Simulation summary

Q: What does HSE give for A15 IrTi3?
A: The calculated electronic band gap is 0.00 eV.
Experimentally, IrTi3 (Pm-3n) has a band gap of 0 eV (a metal, no gap).

Q: What does MACE-MPA-0 (machine-learned potential) give for PtNiV10 (No. 2)?
A: The bulk modulus is 206 GPa.

Task: estimate the r2SCAN+rVV10 result for W2ZrS5Se (No. 8) (P = 4.5 GPa).
Answer: lowest q = 0 optical phonon frequency ν_opt (minus sign if imaginary) 54.03 1/cm

Q: What does HSE give for sodium aurate (No. 12)?
A: The E_form is -0.75 eV atom⁻¹.

Task: estimate the r²SCAN result for InAl2N3 (P-3m1) (+1% uniaxial strain along [1-100]).
Answer: volume per atom 9.7 Å³ per atom

Task: estimate the r²SCAN result for ε-indium sulfide (remark: without LO-TO splitting).
Answer: maximum zone-center phonon frequency (no LO-TO splitting) 341 1/cm
In the lab, In2S3 (tetragonal defect spinel, I41/amd) shows a highest zone-centre phonon of 367 cm⁻¹ (Raman scattering).

Task: estimate the GGA-PBEsol result for B82-AlZr2 (remark: without LO-TO splitting).
Answer: maximum zone-center phonon frequency (no LO-TO splitting) 302 1/cm

Q: What does r2SCAN+D3(BJ)-ATM give for Sb2O2S (No. 58)?
A: The direction-averaged optical dielectric constant is 10.05 and the directionally averaged long-wavelength refractive index is 3.170.

Task: estimate the vdW-DF-cx result for Mg2KRbSb2 (No. 99) (remark: doubtful).
Answer: hole conductivity effective mass (directional harmonic mean) 0.516 m_e

Q: What does r2SCAN+D3(BJ) give for Hg5CdS4Se2 (No. 1)?
A: The vt (polycrystal) is 1.383 km s⁻¹ and the Debye temperature ΘD from the average sound velocity is 157.9 K.

Q: What does HSE give for SrPb2S3 (No. 71)?
A: The E_form is -1.16 eV atom⁻¹.

Q: What does GGA-PBEsol give for TaV2Ga (P4/mmm)?
A: The calculated electronic band gap is 0.00 eV.

Task: estimate the PET-MAD-S 1.6+D3(BJ) (machine-learned potential) result for Al4Te3S (No. 8).
Answer: volume per atom 29.0 Å³ per atom

Q: What does GAM give for Ga2AgCa3 (No. 123)?
A: The volume per atom is 26.5 Å³ per atom.

Task: estimate the PBEsol+DMFT result for MnC2N2S2 (No. 2).
Answer: largest long-lived d-shell local moment in the paramagnetic state 4.735 μB and largest instantaneous d-shell magnetic moment 4.764 μB

Q: What does DFT-LDA give for GaCuCaSr (No. 38) (in the SrCaPdGa lattice)?
A: The calculated electronic band gap is 0.00 eV.